tetragonal Lu2Bi2O5Se (I-4m2, #119) by HSE06+D3 => calculated band gap 1.39 eV
hexagonal lithium tetrahydridoborate (LiBH4) (P6_3mc, #186) by HSE06 => calculated band gap 7.68 eV
tetragonal GaAlN2 (I-42d, #122) by PBE => calculated band gap 2.71 eV
monoclinic (H2O2)(Br2) (P2_1/c, #14) by HSE06 => calculated band gap 3.60 eV
LaCdAlS4 (I-4) by HSEsol => calculated band gap 2.36 eV
trigonal K5Ni2Sn7As6 (P3m1, #156) by r2SCAN => calculated band gap 0.00 eV
tetragonal RhTaO4 (I4_1md, #109) by an optimally tuned hybrid with spin-orbit coupling => calculated band gap 2.29 eV
CsSnI2Cl (P4/mmm) by HSE06 => calculated band gap 0.68 eV
Ba2Mn2O5 (Pbam) by r²SCAN+U+rVV10 => calculated band gap 1.81 eV
monoclinic Ga2Al4O9 (C2/m, #12) by DD-r²SCANH with spin-orbit coupling => calculated band gap 7.24 eV
CsAuO (Cmcm) by r²SCAN+rVV10 => calculated band gap 1.64 eV
orthorhombic K3PdP2I (Cmmm, #65) by HSE06 => calculated band gap 1.57 eV
orthorhombic rubidium niobate (RbNbO3) (Imma, #74) by HSE06 => calculated band gap 5.68 eV
LiInS2 (Pna21) by r²SCAN+rVV10 => calculated band gap 2.75 eV; vs measured: band gap 3.72 eV (orthorhombic wurtzite-type (beta-NaFeO2 type), single crystal, 80 K, optical absorption edge)
orthorhombic magnesium thioindate (MgIn2S4) (Imma, #74) by DD-RSH-CAM with spin-orbit coupling => calculated band gap 2.38 eV
cubic Li2MgC (Fm-3m, #225) by r²SCAN+rVV10 => calculated band gap 0.00 eV
monoclinic Rb2Pb2S3 (C2/c, #15) by HSE06 => calculated band gap 2.32 eV
monoclinic CeFe4Pd11 (C2/m, #12) by r2SCAN => calculated band gap 0.00 eV
KF3 (R-3m) by HSE06 => calculated band gap 4.64 eV
triclinic K2Ba2W3O12 (P1, #1) by HSE06 => calculated band gap 6.04 eV
orthorhombic CaCuAl2 (Cmcm, #63) by r2SCAN => calculated band gap 0.00 eV
K3SbSe4 (R3c) by HSE06 => calculated band gap 2.40 eV
rhombohedral Tl4Pb3Se3S2 (R-3m, #166) by HSE06 => calculated band gap 0.19 eV
α-aluminium orthophosphate by DD-r²SCANH => calculated band gap 10.55 eV; vs measured: AlPO4 (phase not stated): optical gap 8.1 eV